Simulation summary

Formula, Space group, Case, Method, Remark, Result, measured
Mg2TlAl2, P2/m, -, DFT-PBEsol, doubtful, density of states within about 0.2 eV of the Fermi level 0.355 states/eV per atom, -
PtPd2Au, "P4/mmm, No. 123", "biaxial ε∥ = +1%, (001) plane", rMS-RPBEl, -, volume 15.4 Å³ per atom, -
Np, "P4/nmm, No. 129", "biaxially strained by +3.6% in the (001) plane, cell otherwise fixed", DFT-r2SCAN, -, "density of states within about 0.2 eV of the Fermi level 2.445 states/eV per atom; mean Fermi velocity 1.856 10⁵ m/s; energy relative to the unstrained cell 84.52 meV/atom; mean in-plane stress, positive in tension 18.24 GPa", -
awaruite (Ni3Fe), -, "biaxial ε∥ = +3%, (111) plane", MACE-MPA-0 (machine-learned potential), -, volume 11.6 Å³ per atom, unstrained Ni3Fe (Pm-3m): volume = 11.14 Å³/atom (diffraction)
Al4Ir3RhCo2, "Amm2, No. 38", -, MACE-MPA-0 (machine-learned potential), -, volume 13.0 Å³ per atom, -
As2SeS2O2, "C2/c, No. 15", -, r2SCAN-L, -, calculated band gap 1.17 eV, -
Cr5Si, "Cmmm, No. 65", -, SevenNet-l3i5 (machine-learned potential), -, bulk modulus 199 GPa, -
ScAgZnAl, "F-43m, No. 216", -, DFT-PBEsol, -, lowest optical phonon at the zone centre (negative if imaginary) 121.0 cm⁻¹, -
FeB-type MnB, "Pnma, No. 62", -, DFT (LDA), -, density of states within about 0.4 eV of the Fermi level 0.684 states/eV per atom, -
Co2B, "I4/mcm, No. 140", +0.5% uniaxial deformation along [110], SOGGA11, -, magnetic moment 0.66 μB per atom, "unstrained Co2B (Al2Cu type, I4/mcm): saturation moment per atom = 0.507 μB (bulk magnetic measurements)"
In3Al2As4Sb, "R3m, No. 160", at the lattice parameters of In3Al2P4Sb, DFT-r2SCAN, -, mean distance to the nearest neighbour 2.511 Å; mean distance from the As site to its 4 nearest neighbours 2.537 Å, -
In6AlAs6P, "R3m, No. 160", -, SevenNet-l3i5 (machine-learned potential), -, lowest optical phonon at the zone centre (negative if imaginary) 24.88 cm⁻¹, -
Zn4O3S, "I-42m, No. 121", -, TASK, -, electron effective mass 0.23 electron masses, -
Al2Ga2S5Se, C2, +0.75% biaxial strain in the (001) plane, DFT-r2SCAN, -, electron effective mass 0.46 electron masses, -
Ca2NF, "Fd-3m, No. 227", -, DFT-r2SCAN, -, volume 15.4 Å³ per atom, -
BaMnSb2O8, "C2/m, No. 12", uud state, DFT-HSE06, -, magnetic moment 0.08 μB per atom, -
scheelite HfGeO4, -, -, DFT-PBEsol, -, median energy of the optical transitions 9.225 eV, -
Ca2Ti2As2OCl2, "I4/mmm, No. 139", "biaxial ε∥ = -1.5%, (001) plane", DFT-PBEsol, -, lattice constant a 4.065 Å; lattice constant c 19.83 Å; density 4.182 g/cm³; mean distance to the nearest neighbour 2.475 Å; shortest distance from As to its first shell of neighbours 2.701 Å; longest distance from As to its first shell of neighbours 2.701 Å, -
ZrICl, "P-1, No. 2", -, r2SCAN+D3(BJ), doubtful, electron effective mass 0.87 electron masses, -
In2Sb4O8BrCl, "I4/mmm, No. 139", -, DFT-r2SCAN, -, lattice constant a 5.272 Å; lattice constant c 17.81 Å; density 6.439 g/cm³; mean distance to the nearest neighbour 2.315 Å, -
UCdO4, "R-3m, No. 166", -, DFT-r2SCAN, -, lattice constant a 3.850 Å; lattice constant c 17.64 Å; density 9.117 g/cm³; mean distance to the nearest neighbour 2.158 Å; shortest distance from U to its first shell of neighbours 1.990 Å; longest distance from U to its first shell of neighbours 2.281 Å, "a = 3.864, c = 17.46 Å (α, powder diffraction)"
C18H12P4, "P-1, No. 2", at 1 GPa, rVV10, -, hole mass (harmonic mean over directions) 0.792 m_e, -
Co2IrNi3Ga2, "P-4m2, No. 115", -, SevenNet-l3i5 (machine-learned potential), -, lowest optical phonon at the zone centre (negative if imaginary) 90.67 cm⁻¹, -
Cs2FeBrF6, "I4/mmm, No. 139", -2.4% uniaxial deformation along [110], MACE-MPA-0 (machine-learned potential), -, volume 20.4 Å³ per atom, -
CuSc2AlO5, "P3m1, No. 156", -, rev-vdW-DF2, doubtful: the gap is so narrow that the bands may be crossed or inverted, calculated smallest direct gap 0.138 eV, -
InB4PSb4, I-4, -, r2SCAN0, -, calculated smallest direct gap 2.530 eV, -
body-centered cubic Mo, -, -2.4% uniaxial deformation along [001], r2SCAN+rVV10, -, "density of states within about 0.2 eV of the Fermi level 0.572 states/eV per atom; mean Fermi velocity 8.441 10⁵ m/s; energy relative to the unstrained cell 13.12 meV/atom; uniaxial stress, positive in tension -11.17 GPa", -
Gd2BiO2, "I4/mmm, No. 139", shear strain of +3% between the [001] and [100] directions, DFT-r2SCAN, -, magnetic moment 2.80 μB per atom, -
C16H4I4N4, "P-1, No. 2", at 1.5 GPa, r2SCAN+D3(BJ), -, volume 13.8 Å³ per atom, -
TiNb5NiPt, "Pmm2, No. 25", "biaxially strained by +1.5% in the (100) plane, cell otherwise fixed", HISS+SOC, -, calculated band gap 0.00 eV, -
1T-NbS2, -, -1% uniaxial deformation along [11-20], rev-vdW-DF2, -, calculated band gap 0.00 eV, "unstrained NbS2 (2H, P63/mmc): band gap = 0 eV (a metal, no gap)"
BaAgNaSe2, "Cmme, No. 67", -, DFT-PBEsol, -, calculated smallest direct gap 1.111 eV, -